Computed values

We ran PBEsol on MnCoPdNi (Pmmm, orthorhombic) and found that its density of states within about 0.2 eV of the Fermi level is 1.264 states/eV per atom, its spin polarisation near the Fermi level is -9.49 % and its largest spin moment on one atom is 3.129 μB.
When LaNiGa2 (Cmmm) (at 12 GPa) is calculated with PET-OMAD-S (machine-learned potential), the volume is 17.1 Å³ per atom.
When PbSnBr6 (P312, trigonal) is calculated with GW (G0W0@PBE), the calculated smallest direct gap is 3.556 eV.
When a sheet of TaSe2 is calculated with PBE (remark: without LO-TO splitting), the highest zone-center phonon is 259 cm⁻¹.
When Ir4Ni4Ge3Si5 (Pm, monoclinic) (strained +1.8% in shear between [100] and [001]) is calculated with r²SCAN, the calculated band gap is 0.00 eV.
When Al2PAs (Cc) is calculated with PBEsol, the density is 3.058 g/cm³, the mean distance to the nearest neighbour is 2.394 Å, the lattice constant a is 13.67 Å, the lattice constant b is 7.891 Å, the lattice constant c is 6.830 Å and the β of the conventional cell is 109.5 °.
When PbSb2O6 (P-31m) (at 1.5 GPa) is calculated with SevenNet-l3i5 (machine-learned potential), the volume is 15.0 Å³ per atom. In the lab, PbSb2O6 (P-31m) at ambient pressure shows a volume of 14.54 Å³/atom (diffraction).
We ran LAK on cubic CsPbBr3 (Pm-3m, cubic) (+3% [110] uniaxial strain) and found that its calculated smallest direct gap is 2.333 eV.
We ran PBEsol on Ag2VNbO6 (Fm-3m, cubic) (using the Na2VNbO6 cell parameters) and found that its lowest optical phonon at the zone centre (negative if imaginary) is -312.8 cm⁻¹.
We ran HSE06@PBE on Ga4As3P (Cm, monoclinic) ((001) in-plane biaxial strain of -2%) and found that its calculated band gap is 1.48 eV. In the lab, Ga4As3P (alloy, F-43m) shows a band gap of 1.72 eV (film, photoluminescence).
When LiZn2InS4 (I-42m) (at 0.5 GPa) is calculated with PBE, the lattice constant a is 5.532 Å, the lattice constant c is 11.16 Å, the density is 3.700 g/cm³, the mean distance to the nearest neighbour is 2.384 Å and the mean distance from the S site to its 4 nearest neighbours is 2.404 Å.
We ran SCAN on RuPdPt2Ge4 (Pm) and found that its formation energy is -0.57 eV per atom.
When TaNb3N4 (Pmm2, orthorhombic) (+1.5% [010] uniaxial strain) is calculated with PBE, the energy relative to the unstrained cell is 4.685 meV/atom and the uniaxial stress, positive in tension is 9.255 GPa.
When LaIr5 (P6/mmm, hexagonal) is calculated with vdW-DF-C09, the calculated band gap is 0.00 eV. When it is measured, the band gap is 0 eV (D2d, a metal, no gap).
We ran TPSS on ZrTe2 (P-3m1, trigonal) and found that its density of states within about 0.2 eV of the Fermi level is 0.327 states/eV per atom and its mean Fermi velocity is 5.454 10⁵ m/s.
When Na4B2O5 (C2/c, monoclinic) ((100) in-plane biaxial strain of +2%, no out-of-plane cell relaxation) is calculated with PBE, the mean distance to the nearest neighbour is 1.749 Å, the shortest distance from O to its first shell of neighbours is 1.374 Å and the longest distance from O to its first shell of neighbours is 1.451 Å.
When BiRuO3 (R3m, rhombohedral) is calculated with PBE, the density of states within about 0.2 eV of the Fermi level is 0.522 states/eV per atom, the spin polarisation near the Fermi level is -40.38 % and the largest spin moment on one atom is 0.658 μB.
When Ga5P2Bi3 (Imm2, orthorhombic) ((100) in-plane biaxial strain of -3%) is calculated with PET-OMAD-S (machine-learned potential), the energy relative to the unstrained cell is 14.00 meV/atom and the mean in-plane stress, positive in tension is -2.849 GPa.
When InAl2Sb3 (P3m1, trigonal) (at 4.5 GPa) is calculated with PBEsol, the electron effective mass is 0.32 electron masses.
We ran SCAN on V5B2Si (I4/mcm, tetragonal) and found that its density of states within about 0.4 eV of the Fermi level is 0.428 states/eV per atom.
We ran LDA on Fe2CoMnB2 (Fmm2) and found that its density is 8.273 g/cm³, its mean distance to the nearest neighbour is 2.083 Å, its lattice constant a is 4.043 Å, its lattice constant b is 7.022 Å, its lattice constant c is 6.991 Å and its mean distance from the Mn site to its 15 nearest neighbours is 2.420 Å.
We ran r²SCAN+D3(BJ) on MgSnP2 (R3m) (remark: doubtful: it includes the strain energy of another functional's geometry) and found that its formation energy is -0.34 eV per atom.
When CuScO2 (P-6m2, hexagonal) is calculated with PET-OMat-S+D3(BJ) (machine-learned potential), the volume is 12.1 Å³ per atom. Experiment gives CuScO2 (P63/mmc) a volume of 12.79 Å³/atom (300 K, diffraction).
When HfSiC2 (P3m1) is calculated with revPBE, the hole mass (harmonic mean over directions) is 0.862 m_e.